HRaSbSr (P4/nmm) by r2SCAN+rVV10 => computed energy band gap 0.95 eV
α-B3BiO6 (C2) by an optimally tuned hybrid with spin-orbit coupling => computed energy band gap 5.97 eV; vs expt.: band gap 4.55 eV (single crystal)
NaVO2(OH)2 (Pnma) by DFT-r2SCAN => computed energy band gap 4.20 eV
BaCuTe3Y (Cmcm) by DFT-HSE06 => computed energy band gap 1.17 eV
antiperovskite AsMg3N by DFT-HSE06 => computed energy band gap 2.31 eV
InNbO4 (P2/c) by DFT-HSE06 => computed energy band gap 4.84 eV
cubic K3Sb (Fm-3m) by DFT-HSE06 => computed energy band gap 1.47 eV; vs expt.: band gap 1.4 eV (cubic, p-type)
CuF3Zn (R-3c) by DFT-HSE06 => computed energy band gap 2.01 eV
ClNd4O4P (P-3m1) by DFT-HSE06 (remark: 4f levels left out) => computed energy band gap 1.17 eV
BaBr2O6 (C2/c) by DFT-HSE06 => computed energy band gap 6.00 eV
AuFO (P212121) by DFT-HSE06 => computed energy band gap 2.63 eV
F6NaSb (R-3) by DFT-HSE06 => computed energy band gap 7.79 eV
defect chalcopyrite Ga2HgSe4 by DFT-HSE06 => computed energy band gap 1.86 eV; vs expt.: band gap 1.95 eV (defect chalcopyrite, 298 K)
cubic MnO3Sr by DFT-r2SCAN => computed energy band gap 0.96 eV; vs expt.: MnO3Sr (4H hexagonal perovskite, P63/mmc): band gap 2.5 eV (film, UV-Vis transmission)
BeF6Ni (P-1) by DFT-HSE06 => computed energy band gap 2.43 eV
BiLiO2 (P-3m1) by DFT-HSE06 => computed energy band gap 2.15 eV